DFT results

| compound | symmetry | case | functional | remark | electron affinity [eV] | observed |
|---|---|---|---|---|---|---|
| Bi2Sb4Te9 | - | neutral Te monovacancy (VTe) (site 8 of 9) in a sheet, 30-atom cell | HSE06@PBE | - | 4.17 | - |
| PbBr2 | R-3m, no. 166 | two-dimensional (2D) nanosheet, 3 layers | rVV10 | - | 4.55 | - |
| (11-20)-oriented ordered Ga0.5Al0.5Sb surface | R3m, no. 160 | 6.6 Å film | DFT (PBE) | - | 4.67 | - |
| CdZnCl2Br2 | Cm | sheet, 1 layer | PBE0@PBE | - | 2.91 | - |
| (100)-oriented tetragonal YOCl surface | - | 9.8 Å film | r2SCAN meta-GGA | - | 1.34 | - |
| GaTe | - | two-dimensional (2D) nanosheet | DFT (PBE) | - | 3.63 | - |
| In2SbI | P6_3mc, no. 186 | two-dimensional (2D) nanosheet, 2 layers | PBE+D3(BJ) | doubtful | 3.91 | - |
| (110)-oriented zinc blende CdSe surface | F-43m, no. 216 | 6.6 Å film | DFT-LDA | - | 4.15 | CdSe (wurtzite, P63mc): electron affinity 4.95 eV (300 K) |
| ordered GaSe0.5S0.5 | P3m1, no. 156 | two-dimensional (2D) nanosheet, 4 layers | HSE06@PBE | doubtful | 4.30 | - |
| (110)-oriented HfSiO4 surface | F-43m, no. 216 | 5.8 Å film | HSE06@PBE | - | 3.95 | - |
| (100)-oriented tetragonal Sr2MgWO6 surface | - | 8.2 Å film | HSE06@PBE | - | 2.85 | - |
| SiS2 | P42/nmc | sheet, 1 layer | rSCAN | - | 3.85 | - |
| SnSSe | P63mc | sheet, 1 layer | PBE+D3(BJ) | doubtful | 5.36 | - |
| MgTe | - | slab cut parallel to the (110) plane, about 12 Å thick, with S for the outermost Te | DFT-LDA | - | 4.03 | - |
| moganite (SiO2) | - | (001) surface plane, 3.4 Å film | HSE06@PBE | - | 2.99 | SiO2 (amorphous): electron affinity 0.9 eV (298 K) |
| α-SnSe | Pnma, no. 62 | two-dimensional (2D) nanosheet, 1 layer | rev-vdW-DF2 | - | 3.50 | SnSe (orthorhombic (GeS-type, Pnma)): electron affinity 4.03 eV ((100) face, photoemission plus optical absorption) |
| (11-20)-oriented Al3P2As surface | P3m1, no. 156 | 3.9 Å film | HSE06@PBE | - | 3.45 | - |
| PtS2 | P-3m1, no. 164 | two-dimensional (2D) nanosheet, 4 layers | HSE06 hybrid DFT | - | 4.81 | - |
| (11-20)-oriented InGaAlAs3 surface | P3m1, no. 156 | 6.2 Å film | rVV10 | - | 4.78 | - |
| (001)-oriented rock salt PbSe surface | - | 12.2 Å film | SCAN | - | 3.43 | PbSe (Fm-3m): electron affinity 4.2 eV |
| Ga2AlP3 | P3m1 | (11-20) surface, 7.8 Å film | DFT-LDA | - | 4.40 | - |
| (110)-oriented InP surface | - | 8.4 Å film | DFT (PBE) | - | 4.02 | electron affinity 4.4 eV ((110) face, derived from the photoelectric threshold) |
| (11-20)-oriented ordered Sc0.75In0.25N surface | R-3m, no. 166 | 8.0 Å film | DFT (PBEsol) | - | 3.26 | - |
| (100)-oriented Hg3SeTe2 surface | I-4m2, no. 119 | 6.8 Å film | r2SCAN meta-GGA | - | 4.36 | - |